Calculated properties

We ran DFT-r2SCAN on Sc2MgCu3 (space group P-3m1) and found that its shear modulus is 43 GPa and its Young's modulus is 111 GPa. When Ce3PI3 (space group #214) is calculated with DFT-r2SCAN, the volume is 34 Å³/atom. We ran r2SCAN+D4 on 2H β-GaSe and found that its volume is 25 Å³/atom. Measurements on GaSe (P63/mmc) find a volume of 24.24 Å³/atom (diffraction). When a (001)-oriented surface of Ruddlesden-Popper Fe2Sr3O6 is calculated with DFT-r2SCAN, the ionization energy is 3.7 eV. When TiNiGe (space group Pnma) is calculated with DFT-r2SCAN, the volume is 14 Å³/atom. When a (11-20)-oriented surface of FeZnLuO4 (space group #160) is calculated with r2SCAN+U, the surface energy is 1.2 J/m2. We ran r2SCAN+rVV10 on the (110) surface of Y3CdO (space group Pm-3m) and found that its work function is 2.9 eV. When a (211)-oriented surface of Al2Nb3N (space group #213) (slab: large) is calculated with the study of adsorption in BEEF-vdW (on RPBE's structures), the spread of the adsorption energy of H over BEEF-vdW's ensemble is 0.15 eV. When monoclinic double perovskite WCoSr2O6 is calculated with r2SCAN+U, the shear modulus is 65 GPa and the Young's modulus is 170 GPa. We ran DFT-r2SCAN on a (10-17)-oriented surface of V2Ta2C3 (space group #166) and found that its work function is 3.9 eV. When PtCo8 (space group #139) is calculated with r2SCAN+rVV10, the density is 10.86 g/cm³, the energy above competing phases is 35 meV/atom, the cohesive energy is 5.13 eV/atom and the states at Fermi level is 0.72 per eV per atom. We ran DFT-r2SCAN on a (150)-oriented surface of ZnHf2N (space group #63) and found that its adsorption energy of F by r2SCAN is -2.387 eV. When InSbTe3 (space group #166) is calculated with r2SCAN+rVV10, the shear modulus is 8 GPa and the Young's modulus is 23 GPa. When Ta5K2O9 (space group #123) is calculated with DFT-r2SCAN, the volume is 13 Å³/atom. When a (01-12)-oriented surface of Ti5Sc3N8 (space group #166) is calculated with the study of adsorption in BEEF-vdW (on RPBE's structures), the spread of the adsorption energy of H over BEEF-vdW's ensemble is 0.22 eV. When Ga2CuAgTe2Se2 (space group #5) is calculated with the study of doping limits (r2SCAN+rVV10, against HSE06's band edges), the n-type doping limit below the conduction-band bottom is 0.57 eV and the p-type doping limit above the valence-band top is -0.10 eV.